Calculated properties

When the (001) facet of FeB-type titanium monosilicide [Pnma, No. 62] (film thickness 5.0 Å) is calculated with GGA-PBE, the mean nearest-neighbour (NN) spacing is 2.472 Å, the vertical distance between the film's topmost and bottommost nuclei is 4.347 Å and the minimum nearest-neighbour distance is 2.385 Å.

We ran PET-OMat-S (machine-learned potential) on Bi substituting for Ge in Si3C2Ge [P3m1] (1 in 4) and found that its energy of substitution is 2.44 eV.

We ran GGA-PBEsol on a sheet of ZrSnTe10 (remark: doubtful: it includes the strain energy of another functional's geometry) and found that its ΔE$_{mix}$ vs. isostructural 2D ZrTe$_5$ and 2D SnTe$_5$ is -3.155 meV per atom.

When the (001) facet of monoclinic NiCu$_4$ [C2/m, No. 12] (film thickness 16.3 Å) is calculated with GGA-PBE, the electron work function is 4.42 eV.

When an ultrathin sheet of trigonal ordered GaSe$_{0.5}$S$_{0.5}$ [P3m1, No. 156] (1 monolayer) is calculated with PBE+D3(BJ), the calculated band gap E$_g$ is 2.25 eV.

When monoclinic ordered Ta$_{0.5}$Nb$_{0.5}$P [Pc, No. 7] is calculated with MACE-MPA-0 (machine-learned potential), the bulk elastic modulus is 214 GPa.

We ran PET-MAD-S 1.6 (machine-learned potential) on orthorhombic ordered Hf$_{2.5}$Zr$_{0.5}$CN$_2$ [Cmmm, No. 65] and found that its bulk elastic modulus is 219 GPa.

We ran r²SCAN on Ga$_\text{Cd}$ in hexagonal cadmium telluride (5.56% Ga doping) and found that its calculated largest eigenvalue gap in the neighborhood of the Fermi level is 0.870 eV and its calculated highest occupied to lowest unoccupied eigenvalue gap is 0.000 eV. In experiments on CdTe (wurtzite, P63mc), the band gap is 1.53 eV (nanostructure, micro-photoluminescence).

When neutral O$_\text{i}$ in orthorhombic HfMoAs$_2$ [Imm2, No. 44] (36 atoms per supercell) is calculated with GGA-PBEsol, the maximum change in position of a host atom is 0.152 Å.

We ran r²SCAN on tetragonal double perovskite Sr$_2$GaSbO$_6$ and found that its a is 5.535 Å and its c is 7.961 Å. When Sr2GaSbO6 (I4/m) is measured, a = 7.88 Å (tetragonal).

When monoclinic In$_4$Ga$_2$Se$_5$S [Cm, No. 8] is calculated with LDA (remark: doubtful: it includes the strain energy of another functional's geometry), the formation energy from the elements is -0.52 eV/atom.

We ran GGA-PBEsol on a neutral Ru vacancy in RuCuAl4 [I422] (24-atom cell) and found that its mean radial shift ⟨Δr⟩ of the defect's first neighbours (negative if inward) is -0.052 Å and its maximum change in position of a host atom is 0.075 Å.

When the (001) facet of tetragonal TiGeO$_4$ [P$\bar{4}$2$_1$m, No. 113] (film thickness 17.6 Å) is calculated with GGA-PBEsol, the calculated minimum direct energy gap is 1.471 eV.

When the (110) surface of tetragonal LaC2 [I4/mmm] (16.5 Å film) is calculated with GGA-PBEsol, the calculated band gap E$_g$ is 0.00 eV. Experimentally, bulk LaC2 (tI6 (CaC2 type), I4/mmm) has a band gap of 0 eV (a metal, no gap).

When orthorhombic ordered Ga$_{0.5}$Al$_{0.5}$As$_{0.25}$P$_{0.75}$ [Fmm2, No. 42] is calculated with PET-OMat-S (machine-learned potential), the bulk elastic modulus is 75 GPa.

We ran LDA on the (001) facet of orthorhombic yttrium chromite (film thickness 10.4 Å) (remark: not the ground state) and found that its electron affinity χ is 3.86 eV.

When the (100) facet of tetragonal LaOs$_2$Si$_2$ [I4/mmm, No. 139] (film thickness 8.4 Å) is calculated with WC, the electron work function is 4.02 eV.

When monoclinic Ni$_3$Al$_4$ [C2/m, No. 12] is calculated with GGA-PBE, the electronic DOS in a window of about ±0.4 eV centered on the Fermi energy is 0.268 states/eV per atom.

When orthorhombic Cr$_8$CN$_3$ [C222, No. 21] is calculated with GGA-PBEsol (remark: doubtful: the average over energy may be far from the value at the Fermi level itself, and can even change the other way), the electronic DOS in a window of about ±0.4 eV centered on the Fermi energy is 0.877 states/eV per atom.

We ran r²SCAN on monoclinic Cd$_2$Zn$_4$S$_3$Te$_2$Se [Cm, No. 8] and found that its m$_e$* is 0.14 m_e.

When the (100) facet of tetragonal LaFeSi [P4/nmm, No. 129] (film thickness 16.2 Å) is calculated with GGA-PBE (remark: doubtful), the electronic DOS in a window of about ±0.2 eV centered on the Fermi energy is 1.118 states/eV per atom.

When neutral Va$_\text{W}$ (site 3 of 4) in trigonal ordered WSe$_{1.75}$Te$_{0.25}$ [P3m1, No. 156] (vs. pure elements, 36 atoms/cell) is calculated with LDA (remark: doubtful: it includes the strain energy of another functional's geometry), the E$_{form}$ is 5.03 eV.

When neutral Va$_\text{Se}$ (site 1 of 3) in trigonal ordered In$_{0.75}$Ga$_{0.25}$Te$_{0.25}$Se$_{0.75}$ [P3m1, No. 156] (vs. pure elements, 32 atoms/cell) is calculated with PBE+D3(BJ), the E$_{form}$ is 2.35 eV.

We ran GGA-PBEsol on monoclinic ordered SnPbPBr$_{0.5}$Cl$_{0.5}$ [P2/m, No. 10] and found that its formation energy from the elements is -0.39 eV/atom.

When an ultrathin sheet of ordered HfSnSe$_2$Te$_{1.5}$S$_{0.5}$ is calculated with GGA-PBEsol (remark: doubtful), the electron work function is 5.46 eV.

We ran GGA-PBEsol on the (001) facet of orthorhombic Ta$_2$VC$_3$ [Immm, No. 71] (film thickness 18.5 Å) and found that its electronic DOS in a window of about ±0.2 eV centered on the Fermi energy is 0.517 states/eV per atom.

We ran PBE+D3(BJ) on an ultrathin sheet of 1T-platinum diselenide (1 monolayer) and found that its ionisation energy is 5.65 eV.

When the (11$\bar{2}$0) facet of trigonal TaWN$_2$ [P3m1, No. 156] (film thickness 9.2 Å) is calculated with GGA-PBE, the mean nearest-neighbour (NN) spacing is 2.000 Å, the vertical distance between the film's topmost and bottommost nuclei is 8.256 Å and the minimum nearest-neighbour distance is 1.920 Å.

When the (110) surface of Heusler MnNi2Sb [Fm-3m] (6.3 Å film) is calculated with GGA-PBEsol, the surface energy γ is 1.27 J m⁻².

We ran GGA-PBEsol on Ta$_\text{Nb}$ (site 2 of 3) in orthorhombic WNb$_3$ [Pmmm, No. 47] (in-plane biaxial strain of -0.8%, (100) orientation (pseudocubic {110}), 1-in-24 substitution) and found that its energy of substitution is 0.03 eV.

We ran GGA-PBE on neutral Va$_\text{O}$ (site 1 of 4) in monoclinic ordered Zr$_{0.5}$Ti$_{0.5}$O$_2$ [P2$_1$/m, No. 11] (vs. pure elements, 24 atoms/cell) (remark: doubtful: it includes the strain energy of another functional's geometry) and found that its E$_{form}$ is 5.92 eV.

When monoclinic Ag$_2$Ni$_3$Sn$_2$ [Cm, No. 8] is calculated with GGA-PBEsol, the electronic DOS in a window of about ±0.2 eV centered on the Fermi energy is 0.618 states/eV per atom.